Computed values

crystal & space group & system & functional & remark & result & measured \\
\hline
HfO₂ in the monoclinic P21/c phase with cation-site fractions of 6.25% La and 3.12% Ce and a compensating O-site vacancy fraction of 1.56% & - & cell and ions relaxed to zero stress, single Hf₂₉La₂CeO₆₃ SQS cell & r²SCAN+rVV10 & - & ⟨ε^S⟩, static relative permittivity 18.8; minimum principal value of the static relative permittivity tensor at fixed strain 15.9; intermediate principal static dielectric constant (strain-clamped) 19.7; largest principal static dielectric constant at fixed strain 20.8 & - \\
shorted FeCAP made of (111)-oriented Pca21 HfO₂ and (0001)-oriented, nitrogen-terminated WN electrodes & - & thickness 6 cation planes, NiAs-structured WN strained in plane to the ferroelectric, atomically sharp interfaces, monodomain, polarization with respect to the cubic fluorite phase & r²SCAN+rVV10 & not checked against measurements & average out-of-plane polar displacement of cations relative to anions in the bulk 0.17 Å & - \\
the gas-phase dissociative ionization e⁻ + ReO2Cl2 → ReOCl2 + O⁺ + 2 e⁻ & - & - & PBE0-D3(BJ)//ωB97X-D3(BJ) & not checked against measurements & Eth (thermochemical, 0 K) 19.46 eV & - \\
wurtzite ZnO & P6₃mc, #186 & Si-for-Zn substitution (Si_Zn), each chemical potential set to the energy per atom of the pure element & r²SCAN with HSE06 band edges & not checked against measurements & defect formation energy at mid-gap -4.35 eV; most stable charge state with the Fermi level at midgap 2 e & - \\
CH₂NH₂* → CH₂NH* + H* on the Sc/Si-terminated ScSi(010) surface (lattice constants c < a < b) & - & - & harmonic transition-state theory on optB88-vdW//rev-vdW-DF2 & the same calculation in rev-vdW-DF2 missed its lab check on barriers & log10(k1/s⁻¹), forward step, T = 200 °C 3.6; log10(k1/s⁻¹), forward step, T = 300 °C 5.3; log10(k1/s⁻¹), forward step, T = 400 °C 6.4; lg(k_rev/s⁻¹) at 300 °C, site-normalised, unit coverages 2.7 & - \\
the gas-phase dissociative ionization e⁻ + Ni(CO)3(OH2) → Ni(CO)2(OH2)⁺ + CO + 2 e⁻ & - & - & B2GP-PLYP-D3(BJ)//ωB97X-D3(BJ) & not checked against measurements; the double hybrid and the other functionals disagree & Eth (thermochemical, 0 K) 9.77 eV & - \\
aqueous cleavage of the Si-Cl bond of Si(OSiH3)2(OH)-Cl (a cluster model of SiO2 with leftover Cl) by acid hydrolysis with H3O⁺ & - & associative attack at 1 molar etchant, with 3 more water molecules included explicitly & B3LYP-D4/C-PCM & this method missed its lab check; probably too high, as the hydronium must stay beside the bond & ΔG(lower → upper point) at T = 25 °C using the barrier-determining pair from ωB97M-V 74.2 kJ mol⁻¹ & - \\
AlHCl2* → AlCl2* + H* on Ni(111) & - & - & rev-vdW-DF2 & this method puts whole depositions too far uphill & reaction energy for separately adsorbed reactants and products -0.83 eV & - \\
tetragonal RuLaSi & P4/nmm, #129 & - & r2SCAN meta-GGA & - & a-axis length 4.247 Å; lattice parameter c 7.196 Å & a = 4.211, c = 7.078 Å (diffraction) \\
rearranged, otherwise clean β-Ga₂O₃(010) slab with HF adsorbed at an areal density of 15.3 nm⁻² & - & 1.37 nm² slab cell & r²SCAN+rVV10 & a rebuilt layer, which a real surface needn't reach & mean net atomic charge (Bader) of added H with 1 O neighbours 0.66 e; average H–O distance for added H with 1 bonded O neighbours 0.990 Å & - \\
underdense amorphous InGaZnO₄ of density 5.53 g/cm³ & - & In atom (bonded to 6 O at 2.12 to 2.28 Å), defect-free, melt-quenched sample 2 & r2SCAN meta-GGA & such values missed their lab check, which had only other elements; a learned potential made the glass & ¹¹⁵In nuclear quadrupole coupling constant (C_Q) -124 MHz; asymmetry parameter η of the electric field gradient tensor 0.56 & - \\
cubic Mo & Im3̄m, #229 & Te substituting for Mo at the (112) coherent twin boundary & PBEsol on r²SCAN geometries & not checked against measurements & E_seg at the site nearest the fault plane, negative for binding -0.339 eV; E_seg at the most stable site near the fault, negative for binding -0.363 eV & - \\